orthorhombic Li2NbO4Ta (space group Amm2) by HSE06 with spin-orbit coupling => theoretical electronic band gap 2.4 eV
cubic CoFe3Sc2 (space group P4332) by DFT-r2SCAN => mass density 6.05 g/cc, energy relative to competing phases -7 meV/atom, cohesive energy per atom 4.71 eV atom⁻¹, Fermi-level density of states 0.35 per eV per atom
monoclinic Ga4Hf3O12 (space group C2/m) by DFT-r2SCAN => magnetic moment 0.0 μ_B/atom
Nd2Sc13Hf15N30 (space group C2/m) by DFT-r2SCAN => atomic volume 12 Å3/atom
orthorhombic BaCaSn2 (space group Pmmn) by DFT-r2SCAN => degree of current spin polarization (negative when minority-spin dominated) 0.00 %
hexagonal GaMgPd2 (space group P63/mmc) by DFT-r2SCAN => mass density 7.70 g/cc, energy relative to competing phases 70 meV/atom, cohesive energy per atom 3.83 eV atom⁻¹, Fermi-level density of states 0.38 per eV per atom
(010) monoclinic Cs3S8TlW2 surface (space group Pc), against: water by r2SCAN+rVV10 => semilocal IP 5.81 eV, EA (semi-local DFT) 3.51 eV
orthorhombic GeO4Ti (space group Cmmm) by r2SCAN+rVV10 => mass density 5.20 g/cc, energy relative to competing phases 13 meV/atom, cohesive energy per atom 6.02 eV atom⁻¹
monoclinic Cu2O (space group C2/m) by r2SCAN+U+rVV10 => bulk modulus K 64 GPa; vs expt.: Cu2O (cuprite, Pn-3m): bulk modulus 110 GPa (300 K, adiabatic)
monoclinic O8RbV3 (space group P21/m) by DFT-r2SCAN => modulus of elasticity in shear 17 GPa, tensile modulus 43 GPa
zinc-blende HgSe by r2SCAN+rVV10 => modulus of elasticity in shear 12 GPa, tensile modulus 35 GPa; vs expt.: shear modulus 14.8 GPa (isotropic average of measured elastic constants)
Ta5WCrC5 (space group Cmmm), (010) surface by DFT-r2SCAN => specific surface energy 1.7 J/m^2